Computed values

NaMnH3 [#221]
functional: HSE06
remark: not the ground state
largest atomic spin magnetic moment: 4.194 μ_B

MnP-type FeAs, (100) biaxial strain, ε = -1.5%
functional: PBEsol
largest atomic spin magnetic moment: 0.873 μ_B
strain energy: 5.338 meV per atom
mean in-plane stress (negative in compression): -4.425 GPa
experimental value: unstrained FeAs (orthorhombic MnP-type, Pnma): ordered moment 0.5 μB (powder, for Fe, 12 K, neutron diffraction)

cubic quadruple perovskite SrMn7O12
functional: r²SCAN
largest atomic spin magnetic moment: 3.890 μ_B

NaCr3O2F6 [#14]
functional: PBE+U
largest atomic spin magnetic moment: 2.930 μ_B

K2Mn5Sn3 [#139]
functional: PBE
largest atomic spin magnetic moment: 3.590 μ_B

Li2VO3 [Cc]
functional: PBEsol
largest atomic spin magnetic moment: 0.989 μ_B

NaKNiF4 [#107]
functional: HSE03
largest atomic spin magnetic moment: 1.796 μ_B

Li7VO6 [R3]
functional: r²SCAN
largest atomic spin magnetic moment: 0.000 μ_B

Hf2TaTiO8 [P-4m2]
functional: PBE
largest atomic spin magnetic moment: 0.553 μ_B

CaMn2SbBi [#156]
functional: optB88-vdW
largest atomic spin magnetic moment: 3.501 μ_B

FeNiP [#6]
functional: PBEsol
largest atomic spin magnetic moment: 2.089 μ_B

InCrO3 [R3c], +1% biaxial strain in the (10-10) plane
functional: vdW-DF2
largest atomic spin magnetic moment: 2.817 μ_B
experimental value: InCrO3 (Pnma): ordered moment 2.5 μB (for Cr, at 1.5 K, by neutron diffraction, on a polycrystal)

Na2Mn3BiO8 [R-3m]
functional: PBE+U
largest atomic spin magnetic moment: 3.940 μ_B

La5Fe4AuAl15 [#107]
functional: PBE
largest atomic spin magnetic moment: 1.940 μ_B

HfZr2VS8 [#156]
functional: LDA
largest atomic spin magnetic moment: 1.169 μ_B

Sr3Co4Al4 [#217]
functional: PBE
largest atomic spin magnetic moment: 0.240 μ_B

GdIr2Cd2Al8 [#63]
functional: PBE+U
largest atomic spin magnetic moment: 6.930 μ_B

CrP2O7 [#4]
functional: r²SCAN
largest atomic spin magnetic moment: 2.150 μ_B

Li2MnMo3O8 [#186]
functional: AM05
largest atomic spin magnetic moment: 3.917 μ_B

ReAu2Cl6 [#148]
functional: optB86b-vdW
remark: not the ground state
largest atomic spin magnetic moment: 2.211 μ_B

Sc2BiFeO6 [#8], (001) biaxial strain, ε = -2%
functional: PBE
largest atomic spin magnetic moment: 4.309 μ_B

KCrSe2 [#166], (0001) biaxial strain, ε = +1.5%
functional: SCAN
largest atomic spin magnetic moment: 3.162 μ_B

Li2CoSnS4 [Fmm2]
functional: PBEsol
largest atomic spin magnetic moment: 2.087 μ_B

MnAs2O6 [#162], [11-20] axis strained uniaxially by -0.8%
functional: PBE
largest atomic spin magnetic moment: 4.519 μ_B
strain energy: 0.596 meV per atom
uniaxial tensile stress (negative in compression): -2.007 GPa